Computed values

When rhombohedral GeTiN$_{2}$ (#166) (at 15 GPa) is calculated with DFT-r2SCAN (remark: doubtful), the electronic DOS in a window of about ±0.2 eV centered on the Fermi energy is 0.190 states/eV per atom.
When rhombohedral rhodium(III) sulfide (Rh$_{2}$S$_{3}$) (#167) is calculated with vdW-DF, the frequency of the lowest Γ-point optical mode (negative values denote imaginary frequencies) is 141.2 cm^-1.
Experiment gives unstrained Ni3S2 (R32) a highest zone-centre phonon of 351 cm⁻¹ (Raman). We ran MACE-MPA-0 (machine-learned potential) on Ni3S2 (R32) (+3% biaxial strain in the (0001) plane, other dimensions held) (remark: without LO-TO splitting) and found that its highest optical phonon frequency at Γ is 255 cm^-1.
We ran DFT-PBE on hexagonal close-packed niobium and found that its electronic DOS in a window of about ±0.2 eV centered on the Fermi energy is 1.406 states/eV per atom and its mean Fermi velocity ⟨v$_{F}$⟩ is 4.710 10⁵ m/s.
Measurements on Ca2TiSiO6 (Fm-3m) find a volume of 10.17 Å³/atom (diffraction). We ran PET-OMat-S (machine-learned potential) on Ca2TiSiO6 (Fm-3m) and found that its cell volume per atom is 10 Å³/atom.
When hexagonal Co$_{3}$Zr$_{3}$GeSi$_{2}$ (#189) is calculated with DFT-PBE, the volumetric mass density is 7.072 g/cc, the average nearest-neighbor distance is 2.541 angstrom, the length of lattice vector a is 6.361 angstrom, the length of lattice vector c is 3.882 angstrom and the average distance from the Zr site to its 7 nearest neighbors is 2.748 angstrom.
When tetragonal Sn$_{2}$PbBaO$_{6}$ (#123) is calculated with DFT-PBEsol, the C$_{33}$ is 287.6 GPa, the C$_{44}$ is 84.64 GPa, the Poisson's ratio (Voigt–Reuss–Hill average) is 0.259, the speed of sound (longitudinal, polycrystalline) is 5.824 km s⁻¹, the isotropic aggregate V$_{S}$ is 3.322 km s⁻¹ and the Θ$_{D}$ (elastic) is 457.8 K.
We ran DFT-PBE on InAlO3 (Pm-3m) and found that its polycrystalline shear modulus in the Voigt-Reuss-Hill approximation is 81.54 GPa, its Young's modulus E in the Hill approximation is 212.4 GPa, its C$_{11}$ is 265.6 GPa, its C$_{12}$ is 136.1 GPa, its C$_{44}$ is 95.11 GPa and its Poisson's ratio (Voigt–Reuss–Hill average) is 0.302.
When cubic Al$_{8}$Zn$_{8}$Pd$_{7}$V$_{6}$ (#225) is calculated with DFT-PBE, the max. atomic spin moment m$_{s}$ is 0.010 μ_B.
We ran rigid-ion Morse (force field) on orthorhombic ordered Si$_{0.25}$Ge$_{0.75}$O$_{2}$ (#25) and found that its energy relative to the Immm ordering is 0.419 meV atom⁻¹.
We ran mBJ on In3ScO6 (R3) (on the lattice of In3GaO6) (remark: doubtful) and found that its directionally averaged hole effective mass (harmonic mean) is 2.381 m_0.
In the lab, unstrained TiO2 (anatase, I41/amd) shows a band gap of 3.2 eV. We ran DFT-PBEsol on titanium dioxide (anatase) (+2.4% (001) biaxial strain) and found that its computed VBM–CBM gap is 1.9 eV.
We ran DFT-PBEsol on rhombohedral Ti$_{2}$AlCuO$_{6}$ (#146) ((0001) plane strained biaxially by -2.25%, remaining dimensions unchanged) and found that its frequency of the lowest Γ-point optical mode (negative values denote imaginary frequencies) is 113.2 cm^-1.
We ran DFT-PBEsol on monoclinic ordered Sn$_{0.25}$Si$_{0.75}$O$_{2}$ (#12) and found that its volumetric mass density is 5.148 g/cc, its average nearest-neighbor distance is 1.812 angstrom, its length of lattice vector a is 8.600 angstrom, its length of lattice vector b is 5.687 angstrom, its length of lattice vector c is 4.367 angstrom and its cell angle beta (conventional cell) is 91.54 degrees.
When a sheet of SnS is calculated with HSE06@PBE, the electron affinity (EA) is 3.0 eV.
When cubic NbVNa$_{2}$O$_{6}$ (#225) is calculated with rSCAN (remark: doubtful), the directionally averaged hole effective mass (harmonic mean) is 1.597 m_0.